Crystal, Symmetry, Case, Theory, Remark, Result, lab value
Ag2GeO3(010) [P212121]/Bi2MgO6(101) [P42/mnm] heterostructure, -, -, r2SCAN+rVV10 with HSE06 band edges, -, valence offset (film less substrate) 0.848 eV; conduction offset (film less substrate) 1.02 eV, -
PbI2(0001) [P63mc] [4H polytype]/InSb(111)A [F-43m] heterostructure, -, -, r2SCAN+rVV10 with HSE06 band edges, -, valence offset (film less substrate) -2.48 eV; conduction offset (film less substrate) -0.366 eV, -
ZrC on top of InGaP2(110), -, -, r2SCAN with HSE06 band edges, this method failed a lab check: a barrier's change between two contacts on one III–V crystal; this method failed a lab check: a barrier's change between two nitrides or other such compounds on Si or Ge, electron barrier 0.682 eV; hole barrier 1.05 eV, -
Bi2Se3(0001) [R-3m]/Ba2ZnN2(001) [I4/mmm], -, -, r2SCAN+rVV10, -, work of separation 0.764 J/m²; shortest distance across 3.43 Å; interface dipole 2.62 eV, -
Cd3W on amorphous Al2O3, -, -, DFT (r2SCAN), a learned potential made the glass, work function of the parted electrode 3.85 eV; unrelaxed work of separation 0.724 J/m², -
D88 Ti5Si3, -, -, DFT (r2SCAN), -, volume 15.3 Å³/atom, volume = 15.57 Å³/atom (diffraction)
ZrO2 with a Ru3Si metal gate, -, -, DFT (r2SCAN), a learned potential made the glass, work function of the parted electrode 4.47 eV; unrelaxed work of separation 1.99 J/m², -
Ca3BN3(110) [P4/mmm]/TaON(100) [P21/c], -, -, r2SCAN+rVV10, -, work of separation 1.12 J/m²; shortest distance across 2.27 Å; interface dipole -2.54 eV, -
CuAl2(110) [I4/mcm]/LaSeF(0001) [P63/mmc], -, -, r2SCAN+rVV10, this method failed a lab check: work of separation, work of separation 0.826 J/m², -
HfSiO4 with a Ta3Ru metal gate, -, -, DFT (r2SCAN), a learned potential made the glass; this method failed a lab check: effective work function on HfO₂, effective work function 4.10 eV, -
Ba3P2, "Pnma, orthorhombic", no spin, r2SCAN+rVV10, -, volume 34.8 Å³/atom, -
PdAs2(110) [Pa-3] contact to Ag2O(110) [Pn-3m], -, -, r2SCAN+rVV10 with HSE06 band edges, this method failed a lab check: a barrier's change between two metals on one substrate, electron barrier 0.175 eV; hole barrier 0.856 eV, -
Fm-3m GeTe(100) on C2/m BiS2(10-1), -, -, r2SCAN+rVV10, -, shortest distance across 2.25 Å, -
HfO2(011) [Pbca]/ZrS3(001) [P21/m] heterostructure, -, -, r2SCAN+rVV10 with HSE06 band edges, -, valence offset (film less substrate) -0.392 eV; conduction offset (film less substrate) 3.65 eV, -
Li2CuSn, F-43m, -, DFT (r2SCAN), -, calculated band gap 0.00 eV, -
ThNiSn(110) [F-43m]/RbN3(101) [I4/mcm], -, -, r2SCAN+rVV10, -, work of separation 0.942 J/m²; shortest distance across 2.06 Å; interface dipole 0.365 eV, -